{"formula": "GeSi7C8", "sg": "R3m", "case": "-1% uniaxial strain along [0001]", "xc": "PBE", "harmonic mean of the directional hole effective masses [m0]": 0.646, "E(ε) − E(0) [meV/atom]": 1.749, "uniaxial stress (tension positive) [GPa]": -5.174}
{"formula": "ZnSiN2", "sg": "P3m1", "case": "+3% biaxial strain in the (11-20) plane, other dimensions held", "xc": "HSE06@PBE", "theoretical band gap [eV]": 1.67}
{"formula": "TaNbCo3Cu3", "sg": "P-6m2", "case": "-1.2% biaxial strain in the (11-20) plane", "xc": "r2SCAN", "relative change in the (11-20) interplanar spacing [%]": 1.271}
{"formula": "Mn3PtN", "sg": "R-3m", "case": "+3% biaxial strain in the (10-10) plane", "xc": "PBEsol", "remark": "doubtful", "E(ε) − E(0) [meV/atom]": 15.24}
{"formula": "trigonal Hf3S4Se2", "sg": "P3m1", "xc": "revPBE", "theoretical smallest direct gap [eV]": 1.361}
{"formula": "tetragonal CdCuO2", "sg": "P4/mmm", "xc": "PBE", "remark": "doubtful: it includes the strain energy of another functional's geometry", "ΔHf [eV atom⁻¹]": -0.56}
{"formula": "rhombohedral ScInN2", "sg": "R-3m", "xc": "AM05", "CBM effective mass [m0]": 0.69}
{"formula": "tetragonal YPS4", "sg": "I-4", "xc": "GW (G0W0@LDA)", "theoretical band gap [eV]": 3.15}
{"formula": "monoclinic LaScHf2O7", "sg": "C2", "xc": "optB88-vdW", "theoretical smallest direct gap [eV]": 4.407}
{"formula": "orthorhombic SnGeS2", "sg": "Pmn21", "case": "sheared by +1.8% between the [001] and [100] axes", "xc": "rev-vdW-DF2", "average distance from each atom to its closest neighbor [Å]": 2.556, "minimum first-shell distance around Sn [Å]": 2.661, "longest Sn bond length in the first coordination shell [Å]": 2.670}
{"formula": "monoclinic Hf2N2O", "sg": "Cc", "xc": "PBEsol", "remark": "doubtful", "CBM effective mass [m0]": 0.96}
{"formula": "NbSe2", "case": "2D sheet, +1.5% in-plane biaxial strain", "xc": "r2SCAN", "mean density of states in a window of roughly ±0.2 eV centred on EF [states/eV per atom]": 0.941, "E(ε) − E(0) [meV/atom]": 5.312, "average in-plane stress σ2D (+ tensile, − compressive) [N/m]": 1.838}
{"formula": "trigonal InGa4AlAs6", "sg": "P3m1", "case": "uniaxially strained by -0.5% along [0001]", "xc": "PBEsol", "theoretical smallest direct gap [eV]": 0.237}
{"formula": "trigonal InAlN2", "sg": "P3m1", "case": "uniaxially strained by -3% along [0001]", "xc": "PBEsol", "average strain perpendicular to the loading direction [%]": 0.851}
{"formula": "Mo", "sg": "Im-3m", "lab value": "shear modulus = 125.1 GPa (ultrasonic interferometry), Young's modulus = 324 GPa (bcc), C11 = 463.7 GPa (bcc, 298 K), C12 = 176 GPa (bcc, single crystal, 298 K)", "xc": "rSCAN", "mean density of states in a window of roughly ±0.2 eV centred on EF [states/eV per atom]": 0.573, "average vF [10⁵ m/s]": 8.371, "GH [GPa]": 125.7, "Hill-averaged Young's modulus [GPa]": 327.4, "elastic constant C11 [GPa]": 495.7, "elastic constant C12 [GPa]": 165.4}
{"formula": "tetragonal RuRhAl2", "sg": "P4/mmm", "case": "uniaxially strained by -1% along [110]", "xc": "PW91", "mean density of states in a window of roughly ±0.2 eV centred on EF [states/eV per atom]": 0.425, "average vF [10⁵ m/s]": 5.287}